First-principles data

Q: What does WC give for LiNbO2 (P63/mmc) (remark: without LO-TO splitting)?
A: The highest-frequency Γ mode without LO–TO splitting is 703 1/cm.

Q: What does PBE+D3(BJ) give for monoclinic WMo3S2Se6 (No. 8) (remark: doubtful)?
A: The CBM effective mass is 0.53 mₑ.

Q: What does DFT (PBE) give for monoclinic Tl2ZnSiS4 (No. 12) (in the Tl2ZnTiS4 lattice)?
A: The CBM effective mass is 0.33 mₑ.

Q: What does DFT (PBE) give for trigonal HfTiRuN3 (No. 156)?
A: The average volume per atom is 10.4 Å³ per atom.

Task: estimate the r2SCANh result for YSc4N5 (C2/m).
Answer: theoretical min. direct gap 1.802 eV

Q: What does DFT (r2SCAN) give for orthorhombic LiInOTe (No. 25) (-2.25% equibiaxial strain in (001)) (remark: doubtful: it relaxed to a cell whose proportions differ from the given one's by over 8%)?
A: The average volume per atom is 21.2 Å³ per atom.

Q: What does LDA+SOC give for rock-salt HfN (Fm-3m) (-0.5% biaxial strain in the (001) plane)?
A: The N(E) within ~0.2 eV of EF is 0.296 states/eV per atom and the avg. Fermi velocity vF is 10.86 10⁵ m/s.

Task: estimate the WC result for B1 ZnO.
Answer: theoretical min. direct gap 1.942 eV
In experiments on ZnO (P63mc), the band gap is 3.4 eV.

Q: What does HSE06@PBE give for alpha-GeTe (uniaxially strained by +2.4% along [0001]) (remark: doubtful: the step to a band edge, which was taken from another method's bands, may not hold here)?
A: The theoretical energy gap is 0.65 eV.
As measured, unstrained GeTe (R3m) has an optical gap of 0.8 eV (crystalline, approximate absorption edge, probably Burstein-shifted above the true gap).

Q: What does DFT (PBEsol) give for hexagonal GeO2 (No. 194)?
A: The average volume per atom is 20.9 Å³ per atom.
Experiment gives GeO2 (P42/mnm) a volume of 9.23 Å³/atom (diffraction).

Task: estimate the MACE-MPA-0+D3(BJ) (machine-learned potential) result for monoclinic Cu2CdSnO4 (No. 12) (remark: without LO-TO splitting).
Answer: highest-frequency Γ mode without LO–TO splitting 603 1/cm

Task: estimate the DFT (PBEsol) result for tetragonal Ga2S2Te (No. 109) ((001) in-plane biaxial strain of +2.4%, no out-of-plane cell relaxation).
Answer: mean nearest-neighbor separation 2.356 Å, shortest center-to-vertex distance in the S coordination polyhedron 2.300 Å and d_max from S to its first coordination shell 2.355 Å

Task: estimate the PET-OMat-S (machine-learned potential) result for monoclinic Fe3Ni2 (No. 12).
Answer: average volume per atom 11.4 Å³ per atom

Task: estimate the DFT (LDA) result for Pb5S2Se3 (R-3m).
Answer: average volume per atom 26.0 Å³ per atom

Q: What does PBE+D3 give for SiO2 (I4/mmm) (at 12 GPa)?
A: The hole effective mass (harmonic mean over directions) is 1.655 mₑ.

Task: estimate the DFT (PBE) result for an atomically thin sheet of CoCl2 (+3.6% in-plane biaxial strain).
Answer: highest spin moment of any atom 2.528 μ_B, strain energy 14.00 meV atom⁻¹ and mean normal membrane stress (tension positive) 1.609 N/m

Task: estimate the MACE-MPA-0+D3(BJ) (machine-learned potential) result for tetragonal ScInO3 (No. 140).
Answer: E_f -2.18 eV/atom

Task: estimate the DFT (PBEsol) result for orthorhombic GaAl2As3 (No. 44) (+1% equibiaxial strain in (001)).
Answer: average volume per atom 23.2 Å³ per atom

Q: What does PET-OMat-S (machine-learned potential) give for hexagonal PdPtSi (No. 189)?
A: The elastic stiffness coefficient c44 is 75.69 GPa, the νH is 0.374, the longitudinal sound velocity vl (polycrystalline) is 4.570 km/s, the aggregate shear-wave velocity VS is 2.053 km/s and the Debye temperature ΘD from the average sound velocity is 281.1 K.

Q: What does rev-vdW-DF2 give for wurtzite AlN (No. 186)?
A: The hole effective mass (harmonic mean over directions) is 0.697 mₑ, the polycrystalline shear modulus in the Voigt-Reuss-Hill approximation is 122.6 GPa, the polycrystalline Young's modulus (Hill) is 304.9 GPa, the elastic stiffness coefficient c11 is 381.5 GPa and the elastic stiffness coefficient c12 is 131.9 GPa.
Experiment gives AlN (P63mc) a shear modulus of 137 GPa (ceramic, 298 K, hot-pressed), a Young's modulus of 350 GPa (hexagonal, ceramic, approximate), a C11 of 419 GPa (wurtzite, ultrasonics) and a C12 of 140 GPa (hexagonal, single crystal, extracted by fitting measured SAW data, surface acoustic wave velocities).

Task: estimate the DFT (PBEsol) result for cubic KCrH3 (No. 221) (remark: doubtful).
Answer: N(E) within ~0.2 eV of EF 0.121 states/eV per atom and spin polarisation near the Fermi level 92.07 %

Q: What does DFT (PBEsol) give for trigonal YIn3Ga2N6 (No. 156)?
A: The E_f is -0.19 eV/atom.

Q: What does DFT (LDA) give for zincblende GaSb?
A: The average volume per atom is 28.1 Å³ per atom.

Task: estimate the WC result for Pb2ZrTiO6 (P4mm) (remark: doubtful: it includes the strain energy of another functional's geometry).
Answer: E_f -2.44 eV/atom

Task: estimate the DFT (r2SCAN) result for ScCuS2 (P3m1) (-2.4% uniaxial strain along [0001], other dimensions held).
Answer: theoretical energy gap 1.16 eV
Experimentally, unstrained ScCuS2 (P3m1) has a band gap of 2.05 eV (powder, diffuse reflection spectroscopy).

Q: What does DFT (PBE) give for tetragonal BaPbZr2O6 (No. 121)?
A: The density ρ is 7.000 g/cm^3, the mean nearest-neighbor separation is 2.243 Å, the a-axis lattice constant is 5.911 Å, the c-axis length is 8.460 Å and the mean Pb-site bond distance (CN = 8) is 2.826 Å.

Q: What does DFT (PBE) give for tetragonal SnSi3 (No. 115) (in the GeSi3 lattice) (remark: doubtful)?
A: The N(E) within ~0.2 eV of EF is 0.023 states/eV per atom.

Task: estimate the DFT (LDA) result for cubic SnTe (No. 225) (in the GeTe lattice).
Answer: K0 98 GPa
When unstrained SnTe (cubic, Fm-3m) is measured, the bulk modulus is 43.3 GPa (single crystal, 250 K, from single-crystal elastic constants).

Q: What does PET-MAD-S 1.6 (machine-learned potential) give for tetragonal TaNbS8 (No. 89)?
A: The elastic stiffness coefficient c44 is 44.84 GPa.

Q: What does HSE06@PBE give for an atomically thin sheet of HfSSe?
A: The theoretical min. direct gap is 2.622 eV.

Task: estimate the DFT (PBE) result for fluorite-type CoSi2 (under 2 GPa pressure).
Answer: theoretical energy gap 0.00 eV

Q: What does PET-OMat-S (machine-learned potential) give for WNbSi2 (Immm) (on the lattice of TiNbSi2)?
A: The K0 is 176 GPa.